delafossite silver aluminate (R-3m), -2.25% [1-100] uniaxial strain, lateral dimensions fixed by r²SCAN -> calculated direct band gap 3.298 eV
9R-BaRuO3 (R-3m), -3.6% uniaxial strain along [11-20] by PBEsol (remark: without LO-TO splitting) -> highest-frequency Γ mode without LO–TO splitting 709 cm^-1 [measured: unstrained BaRuO3 (9-layer polytype, R-3m): highest zone-centre phonon = 625 cm⁻¹ (single crystal, 300 K, Raman scattering)]
In3AlP3Sb (Pmm2) by PET-OMat-S+D3(BJ) (machine-learned potential) -> min. optical phonon freq. at Γ (imag. as negative) 57.87 cm^-1
YAl3O6 (R3), +2.25% [0001] uniaxial strain, lateral dimensions fixed by PBEsol -> calculated direct band gap 5.062 eV
Er2Ni2Al (Immm) by SevenNet-l3i5 (machine-learned potential) -> E_f -0.60 eV atom⁻¹
HfTaSnSe6 (P3m1) by HSE06+D3(BJ) -> E_f -0.92 eV atom⁻¹
B1 lead sulfide, uniaxial strain ε = +1% along [110] by optB88-vdW -> calculated direct band gap 0.582 eV [measured: unstrained PbS (rocksalt, Fm-3m): smallest direct gap = 0.41 eV (300 K, direct)]
SnSi3 (P3m1), at 4 GPa by HSE06 -> calculated direct band gap 0.798 eV
orthorhombic perovskite potassium niobate, +0.8% biaxial strain parallel to (010) by PET-OMat-S+D3(BJ) (machine-learned potential) -> atomic volume 13.5 Å3/atom [measured: unstrained KNbO3 (Amm2): volume = 12.94 Å³/atom (diffraction)]
Zn3Al (Pm-3m) by WC+SOC -> electronic DOS in a window of about ±0.4 eV centered on the Fermi energy 0.309 states/eV per atom
ZnV4GaC2 (P-6m2) by PET-OMAD-S (machine-learned potential) (remark: without LO-TO splitting) -> highest-frequency Γ mode without LO–TO splitting 721 cm^-1
AuAl (P6/mmm) by HSE06 -> atomic volume 19.3 Å3/atom
Cd3SSe2 (Imm2) by PBEsol -> min. optical phonon freq. at Γ (imag. as negative) 41.27 cm^-1, κ_l,avg (300 K) 8.938 W/(m·K), average κ_L at 300 K (isotopically pure) 9.228 W/(m·K)
RbSnP (R3m) by LDA -> effective mass of electrons 0.12 m_0
RuRhPt2 (P4/mmm) by r²SCAN -> calculated density 17.04 g/cm^3, average nearest-neighbor distance 2.733 Å, a 3.865 Å, c 3.874 Å, avg. NN distance at the Pt site (8 neighbors) 2.735 Å
Ca3InO (Pm-3m) by SevenNet-0 (machine-learned potential) -> speed of sound (longitudinal, polycrystalline) 5.039 km/s, polycrystalline transverse sound velocity 2.890 km/s, Debye temperature from elastic constants 335.7 K